Computed values

Zn3CTe (Pmmm) (at 16 GPa) was studied in PET-OMAD-S (machine-learned potential), where its atomic volume equals 14.8 Å^3/atom.

Within DFT (LDA), magnesium cadmium zinc selenide (MgCdZnSe3) (P3m1) is found to have an atomic volume of 25.0 Å^3/atom.

When unstrained AlN (P63mc) is measured, the volume is 10.43 Å³/atom (diffraction). Within MACE-MPA-0+D3(BJ) (machine-learned potential), layered hexagonal AlN (+1.2% uniaxial strain along [0001]) is found to have an atomic volume of 9.7 Å^3/atom.

Within MACE-MPA-0 (machine-learned potential), ordered Sn0.25Si0.25Ge0.5 (R3m) is found to have an atomic volume of 25.3 Å^3/atom.

Experimentally, YH2 (Fm-3m) has a volume of 11.71 Å³/atom (diffraction). Within DFT (r2SCAN), fcc YH2 is found to have an atomic volume of 11.7 Å^3/atom.

Within DFT-PBEsol, barium lead hafnium oxide (BaPbHf2O6) (P4/mmm) (at 5 GPa) is found to have an atomic volume of 13.7 Å^3/atom.

yttrium cobalt niobium oxide (YCoNb2O8) (P2/c) was studied in PBE+U, where its atomic volume equals 12.3 Å^3/atom.

Within rigid-ion Morse (force field), nickel zinc oxide (Ni4ZnO5) (Immm) (-1.5% biaxial strain in the (001) plane) is found to have an atomic volume of 9.0 Å^3/atom.

LiSbS3 (R3c) was studied in DFT-PBE, where its atomic volume equals 20.7 Å^3/atom.

Within PET-OMat-S (machine-learned potential), ordered ZnS0.5Se0.5 (P3m1) (-1% biaxial strain in the (0001) plane) is found to have an atomic volume of 21.6 Å^3/atom.

Within DFT-PBE, ScInS2Te (Imm2) is found to have an atomic volume of 33.7 Å^3/atom.

As measured, SiC (F-43m) has a volume of 10.35 Å³/atom (diffraction). Within rSCAN, 3C-SiC (F-43m) is found to have an atomic volume of 10.3 Å^3/atom.

ZnSiSe3 (Cm) (at 1 GPa) was studied in rVV10, where its atomic volume equals 23.7 Å^3/atom.

Within GFN1-xTB (tight binding), GaAl2BP4 (Pm) (-1% biaxial strain in the (001) plane) is found to have an atomic volume of 19.0 Å^3/atom.

Within MACE-MPA-0 (machine-learned potential), ordered SnSe0.5Te0.5 (P4/mmm) is found to have an atomic volume of 30.3 Å^3/atom.

WMo3S6Se2 (P-6m2) was studied in PBE+D3(BJ), where its atomic volume equals 17.9 Å^3/atom.